Calculations on Sr2ZrRuO6 in I4/m, tetragonal with GGA-PBEsol yield a volume of 13 Å³/atom.
With r²SCAN, we obtain for W2AgNi in Pmmm a volume of 15 Å³/atom.
With SevenNet-0 (machine-learned potential), we obtain for Cu2ZnSnO4 in P-3m1, trigonal (+0.75% isotropic strain within the (0001) plane) a volume of 14 Å³/atom.
With EAM (force field), we obtain for Fe3CoPt3Ni5 in Pmmm, orthorhombic a volume of 12 Å³/atom.
With PET-MAD-S 1.6 (machine-learned potential), we obtain for ordered W0.5Mo0.5O3 in P4212, tetragonal a volume of 14 Å³/atom.
Calculations on ordered InP0.4Sb0.6 in R3m, rhombohedral (-1.5% isotropic strain within the (11-20) plane) with GGA-PBEsol yield a volume of 30 Å³/atom.
Calculations on Cu2InGaSe4 in I-42m (+0.75% uniaxial strain along [001]) with AM05 yield a volume of 24 Å³/atom.
Calculations on Sc2Se3 in Pnma, orthorhombic (+1% isotropic strain within the (100) plane) with r²SCAN yield a volume of 22 Å³/atom.
Calculations on In2GaAlN4 in P3m1, trigonal with GFN1-xTB (tight binding) yield a volume of 15 Å³/atom.
With AM05, we obtain for ordered Sc0.5Al0.5N in P3m1, trigonal a volume of 12 Å³/atom.
With PBE+D3(BJ), we obtain for HfSTe in R3m, rhombohedral a volume of 26 Å³/atom.
With RPBE, we obtain for Pt3Ni3Sn2 in P-4m2 a volume of 15 Å³/atom.
Calculations on H4InNF4 in I4/mcm, tetragonal with PET-MAD-S 1.6+D3(BJ) (machine-learned potential) yield a volume of 10 Å³/atom.
Calculations on ordered CoGe0.25Si0.75 in R3, rhombohedral with GFN1-xTB (tight binding) yield a volume of 12 Å³/atom.
With r²SCAN, we obtain for fluorite-type CoSi2 in Fm-3m, cubic (-1.2% isotropic strain within the (001) plane) a volume of 12 Å³/atom. In the lab, unstrained CoSi2 (Fm-3m) shows a volume of 12.87 Å³/atom (diffraction).
Calculations on CSi7 in R3, rhombohedral with GFN1-xTB (tight binding) yield a volume of 17 Å³/atom.
With PET-OMat-S (machine-learned potential), we obtain for Ba2ZrFeO6 in Fm-3m, cubic a volume of 14 Å³/atom.
With GGA-PBE, we obtain for In2GaNAs2 in Imm2 (+1.6% biaxial strain in the (010) plane) a volume of 23 Å³/atom.
Calculations on PbSnAs2 in R3m, rhombohedral with PBE+D3(BJ) yield a volume of 34 Å³/atom.
Calculations on KNbSe3 in R3m, rhombohedral with r²SCAN yield a volume of 28 Å³/atom.
With GGA-PBEsol, we obtain for Pb10S9Se in C2/m (+3% uniaxial strain along [001]) a volume of 26 Å³/atom.
Calculations on MgSn2O3 in P4/nmm, tetragonal with rev-vdW-DF2 yield a volume of 18 Å³/atom.
Calculations on rock-salt VN in Fm-3m with GFN1-xTB (tight binding) yield a volume of 8 Å³/atom. As measured, it has a volume of 8.79 Å³/atom (diffraction).
Calculations on MgCuSe2 in P4mm, tetragonal with DFT-LDA yield a volume of 22 Å³/atom.